Calculations on fcc Ga (spin-restricted) with r2SCAN meta-GGA yield a volume of 17.8 Å³ per atom. In experiments on Ga (Cmcm), the volume is 18.68 Å³/atom (257 K, diffraction). Calculations on calcium titanium oxide (CaTi3O7) in Pnma with HSE06 hybrid DFT yield an energy of formation of -3.18 eV per atom. With DD-r2SCANH with spin-orbit coupling, we obtain for CsTeSe3 in P2_1/c a calculated band gap of 1.40 eV. Calculations on the (001) facet of vanadium sulfide (VS3) in P2_1/m with r2SCAN+rVV10 yield an ionization potential of 5.21 eV. With r2SCAN+rVV10, we obtain for AuSn5Se4 in I4/m an energy of formation of -0.36 eV per atom. Calculations on the Ta-Mo-Ir compound Ta2MoIr in Fm-3m with r2SCAN meta-GGA yield a density of 16.62 g/cm³, an energy above competing phases of 31 meV/atom, a cohesive energy of 7.57 eV/atom and a states at Fermi level of 0.69 per eV per atom. Calculations on zinc indium tin oxide (ZnIn2SnO6) in R3 with the study of doping limits (r2SCAN+rVV10, against HSE06's band edges) yield a n-type doping limit below the conduction-band bottom of -0.786 eV and a p-type doping limit above the valence-band top of 2.33 eV. With r2SCAN meta-GGA, we obtain for PtZn2Al in P63/mmc a density of 9.48 g/cm³, an energy above competing phases of 37 meV/atom, a cohesive energy of 3.63 eV/atom and a states at Fermi level of 0.21 per eV per atom. Calculations on the (101) facet of C49 TiSi2 in Cmcm with r2SCAN meta-GGA yield a work function of 4.24 eV. In experiments on TiSi2 (Fddd), the work function is 3.95 eV. With r2SCAN meta-GGA, we obtain for Ba5Pd2 in C2/c an energy of formation of -0.36 eV per atom. With r2SCAN meta-GGA, we obtain for the (100) surface of Tb6Ni2Ga in Immm (no spin) a surface energy of 1.14 J/m². Calculations on the Yb-Sn compound YbSn in P4/mmm with r2SCAN meta-GGA yield a bulk modulus of 51 GPa.